formula, space group, functional, result, experiment
CoAlCl6, C2/m, optB88-vdW, calculated band gap 1.1 eV, -
PdCu4, Immm, DFT (PBEsol), volume 12 Å³ per atom, PdCu4 (P42/m): volume 12.44 Å³/atom (diffraction)